Simulation summary

At the GGA-PBEsol level, Mg2Y3In (P-3m1, no. 164) shows a cell volume per atom of 26.0 Å3/atom.
At the r²SCAN level, Ba2NiLi (R3m, no. 160) shows a cell volume per atom of 37.3 Å3/atom.
According to rSCAN, SrPb2Te3 (P-3m1, no. 164) has a cell volume per atom of 36.1 Å3/atom.
At the PET-OMat-S (machine-learned potential) level, In3Ga5As8 (P3m1, no. 156) shows a cell volume per atom of 26.0 Å3/atom.
According to GGA-PBEsol, Pb3Ge2S3Se2 (R3m, no. 160) has a cell volume per atom of 24.0 Å3/atom.
At the r²SCAN level, half-Heusler HfPdSn (-1.2% biaxial strain in the (111) plane) shows a cell volume per atom of 20.7 Å3/atom. Experiment gives unstrained HfPdSn (F-43m) a volume of 20.83 Å³/atom (diffraction).
According to MACE-MPA-0 (machine-learned potential), Mg2ZnSn3O6 (Fmm2, no. 42) has a cell volume per atom of 17.1 Å3/atom.
At the optB88-vdW level, WTiGe2 (P-6m2, no. 187) shows a cell volume per atom of 16.4 Å3/atom.
According to PET-MAD-S 1.6 (machine-learned potential), Ag2Zn2AlGaTe6 (P1, no. 1) (at 6 GPa) has a cell volume per atom of 27.1 Å3/atom.
According to WC, HfTiLi2 (P4mm, no. 99) has a cell volume per atom of 19.3 Å3/atom.
According to PET-OMat-S (machine-learned potential), 27R-SiC (+2% uniaxial strain along [0001]) has a cell volume per atom of 10.7 Å3/atom. Experimentally, unstrained SiC (27-layer polytype, R3m) has a volume of 10.34 Å³/atom (diffraction).
According to GGA-PBEsol, FeGa3 (P4_2/mnm, no. 136) has a cell volume per atom of 15.4 Å3/atom. In the lab, FeGa3 (P42/mnm) shows a volume of 16.12 Å³/atom (diffraction).
At the PET-OMat-S (machine-learned potential) level, Ni2Ag3 (R-3m, no. 166) shows a cell volume per atom of 14.9 Å3/atom.
According to r²SCAN, Nb5Al (Cmmm) has a cell volume per atom of 17.7 Å3/atom.
At the r2SCAN+rVV10 level, NiZnAl4 (I41/amd) shows a cell volume per atom of 15.9 Å3/atom.
At the HSE level, CsAgZnSe2 (I-4m2, no. 119) shows a cell volume per atom of 27.7 Å3/atom.
At the r2SCAN+SOC level, CaMg5P4 (P-3m1, no. 164) shows a cell volume per atom of 20.5 Å3/atom.
According to r2SCAN+SOC, HfTiZnGa (I-4m2, no. 119) has a cell volume per atom of 16.6 Å3/atom.
According to B3PW91, Sn2SSe (I4_1/amd, no. 141) has a cell volume per atom of 26.1 Å3/atom.
At the CAM-B3LYP+SOC level, TiGeP2O (Cc, no. 9) shows a cell volume per atom of 22.6 Å3/atom.
According to r2SCAN-L, Au3Ga2B (Pmm2) has a cell volume per atom of 16.8 Å3/atom.
At the GGA-PBEsol level, MoCoSi (P-62m, no. 189) shows a cell volume per atom of 12.3 Å3/atom.
At the LDA level, CaZn2PI3 (Pm, no. 6) shows a cell volume per atom of 30.4 Å3/atom.
At the HSE level, Nb2AuC (R-3m) (+1.5% biaxial strain in the (10-10) plane) shows a cell volume per atom of 15.2 Å3/atom.